DFT results

With DFT (PBEsol), we obtain for NiPt₂PdGe₂ in P3m1 (under 3 GPa) a volume per atom of 14.4 Å3/atom. With DFT (PBEsol), we obtain for YPdAu4 in F-43m a volume per atom of 18.5 Å3/atom. With vdW-DF3-opt1, we obtain for Cu₂AgPt in P2/m a volume per atom of 13.9 Å3/atom. Calculations on AlBa₆SbAs in P6̄ with r2SCAN meta-GGA yield a volume per atom of 41.1 Å3/atom. With r2SCAN meta-GGA, we obtain for Ti₂CaO₄ in Cmcm a volume per atom of 10.8 Å3/atom. Experimentally, it has a volume of 10.87 Å³/atom (diffraction). Calculations on TiRuBi₂O₆ in C2/m with r2SCAN meta-GGA yield a volume per atom of 12.7 Å3/atom. Calculations on AuNb₄ in Fmmm (+1.2% strain applied along the [001] axis) with r2SCAN meta-GGA yield a volume per atom of 17.8 Å3/atom. Calculations on Zr₂ZnMgP₄O₁₆ in C2/m with r2SCAN meta-GGA yield a volume per atom of 11.9 Å3/atom. With MACE-MPA-0 (machine-learned potential), we obtain for Sn3Ge2Si7 in P3m1 (-1% biaxial strain in the (11-20) plane) a volume per atom of 24.1 Å3/atom. With PET-OMat-S (machine-learned potential), we obtain for Pd₆MnTa in P6̄m2 a volume per atom of 15.2 Å3/atom. With DFT-LDA, we obtain for LiNaK₄B₂P₄ in Cm (under 3 GPa) a volume per atom of 21.7 Å3/atom. Calculations on Ni₅GeSi in P4/mmm (+2% (110) biaxial strain) with PET-OMat-S (machine-learned potential) yield a volume per atom of 12.1 Å3/atom.